First-principles data

We ran r²SCAN on LuFe6Ge6 in P6/mmm and found that its net magnetic moment is 0.00 μB per atom.
When monoclinic AsP₂ in C2/m is calculated with r2SCAN+rVV10, the nearest neighbours (P–P) is 2.21 Å and the nearest neighbours (As–P) is 2.35 Å.
As measured, LaAg2Si2 (I4/mmm) has a volume of 19.63 Å³/atom (diffraction). We ran r²SCAN on tetragonal LaAg₂Si₂ (lanthanum silver silicide) in P4/nmm and found that its volume is 20.1 Å³ per atom.
We ran r²SCAN on monoclinic Ba-Pd-Ag-Au compound Ba₈PdAgAu₂ in P2/m and found that its theoretical band gap is 0.00 eV.
When monoclinic Tl₂NpBr₂Cl₄ in C2/m is calculated with r2SCAN+U, the electrons per atom (filled shells, Tl 6s) is 2.0, the band centre from the valence band top (filled shells, Tl 6s) is -3.19 eV, the electrons per atom (filled shells, Tl 6p) is 0.6, the electrons per atom (filled shells, Np 6d) is 2.2, the electrons per atom (filled shells, Np 5f) is 3.8 and the band centre from the valence band top (filled shells, Np 5f) is -0.92 eV.
We ran r²SCAN on BaPd2SbP in I4/mmm and found that its resistivity times mean free path along worst axis is 101 ×10⁻¹⁶ Ω m².
When rhombohedral Sc-Pd compound Sc₄Pd₃ in R3̄m is calculated with r²SCAN, the absorption of a small sphere in water (400 to 700 nm) is 25 μm²/μm³ and the absorption of a small sphere in water (700 to 1350 nm) is 7.4 μm²/μm³.
When RbZn2(HPO4)(PO4) in P-1 is calculated with r²SCAN, the gap slope with pressure is 56.2 meV/GPa, the theoretical gap slope with log volume is -2.36 eV, the theoretical least direct gap slope with log volume is -2.40 eV and the hydrostatic bulk modulus is 42.0 GPa.
When Ta2V3B6 in Cmmm is calculated with r²SCAN, the interband ε2 (3 eV) is 15 and the interband ε2 (5 eV) is 11.
When cubic Pd₂In₂O₇ (palladium indium oxide) in Fd3̄m is calculated with r²SCAN, the electrons per atom (filled shells, Pd 4d) is 7.8, the band centre from the valence band top (filled shells, Pd 4d) is -3.46 eV, the electrons per atom (filled shells, In 5s) is 0.6, the band centre from the valence band top (filled shells, In 5s) is -4.78 eV, the electrons per atom (filled shells, In 5p) is 0.7 and the band centre from the valence band top (filled shells, In 5p) is -3.22 eV.
When tetragonal La₂Co₃As₄ (lanthanum cobalt arsenide) in P4̄m2 is calculated with r²SCAN, the states at the Fermi level per eV per atom of its element (La 5d) is 0.37, the states at the Fermi level per eV per atom of its element (La 4f) is 0.081, the states at the Fermi level per eV per atom of its element (Co 3d) is 0.60, the states at the Fermi level per eV per atom of its element (As 4s) is 0.020 and the states at the Fermi level per eV per atom of its element (As 4p) is 0.18.
We ran r²SCAN on tetragonal Zr₃InN (zirconium indium nitride) in P4/mbm and found that its absorption of a small sphere in water (400 to 700 nm) is 14 μm²/μm³ and its absorption of a small sphere in water (700 to 1350 nm) is 5.4 μm²/μm³.
We ran r²SCAN on orthorhombic Ir-Zn compound IrZn₅ in Cmmm and found that its absorption of a small sphere in water (400 to 700 nm) is 17 μm²/μm³ and its absorption of a small sphere in water (700 to 1350 nm) is 4.1 μm²/μm³.
When monoclinic CuAlI₂Cl₂ in C2 is calculated with r2SCAN+rVV10, the field gradient Vzz (Cl) is 11.8 ×10²¹ V/m², the field gradient's asymmetry (Cl) is 0.67, the quadrupole coupling size (Cl) is 23.3 MHz and the highest NQR line (Cl) is 12.5 MHz.
When Sr2ZnPtO6 in C2/m is calculated with r²SCAN, the mean spins with what they induce (Pt) is 1.99 μB.
We ran r²SCAN on orthorhombic Ca₂RuIrGe₂ (calcium ruthenium iridium germanide) in Ibam and found that its field gradient Vzz (Ca) is -1.18 ×10²¹ V/m², its field gradient's asymmetry (Ca) is 0.03, its quadrupole coupling size (Ca) is 1.17 MHz, its highest NQR line (Ca) is 0.250 MHz, its field gradient Vzz (Ru) is 7.00 ×10²¹ V/m² and its field gradient's asymmetry (Ru) is 0.80.
We ran r2SCAN+U shifted to the HSE06 gap on monoclinic Tl₂W₃MoO₁₂ (thallium tungsten molybdenum oxide) in C2/m and found that its theoretical onset above band gap is 0.60 eV, its onset of direct absorption at 10 per μm is 3.52 eV, its direct absorption at 589 nm is 3.9 per μm and its efficiency of an ideal solar cell 0.5 μm thick by direct absorption is 16.4 %.
When orthorhombic Ti-Pt-Au compound TiPt₂Au in Pmmn is calculated with r²SCAN, the interband ε2 (0.5 eV) is 27, the interband ε2 (0.75 eV) is 29, the interband ε2 (1 eV) is 28, the interband ε2 (1.25 eV) is 28, the interband ε2 (1.5 eV) is 30 and the interband ε2 (2 eV) is 31.
When Pd5PtCu2 in Pbam is calculated with r²SCAN, the states at the Fermi level is 1.01 per eV per atom.
When cubic K₃CeF₈ (potassium cerium fluoride) in Pm3̄m is calculated with r²SCAN, the states at the Fermi level per eV per atom of its element (Ce 5d) is 0.002, the states at the Fermi level per eV per atom of its element (Ce 4f) is 0.003 and the states at the Fermi level per eV per atom of its element (F 2p) is 1.20.
When the 193Ir Mössbauer spectrum of VIr2Pt in P4/mmm is calculated with r²SCAN, the isomer shift against Ir metal (Ir) is 0.42 mm/s.
When monoclinic Ca-Mg-Al compound CaMg₁₁Al in C2/m is calculated with r²SCAN, the width of hyperbolic range is 0.00 eV and the mean interband ε2 from 800 to 2500 nm is 70.
We ran r2SCAN+U on rhombohedral Mn₂Ti₃Nb(PO₄)₆ in R3 and found that its shear modulus is 51.7 GPa, its Young's modulus is 137 GPa, its Poisson ratio is 0.33, its density is 3.31 g/cm³, its hydrostatic bulk modulus is 130 GPa and its universal anisotropy index is 0.14.
We ran r2SCAN+rVV10 on monoclinic C₇H₁₄AgF₃O₃S₄Si in P2₁ and found that its hole density of states mass is 5.9 m_e, its effective density of valence states at 300 K is 3.6e+20 per cm³ and its distance to the next valence band is 0.31 eV.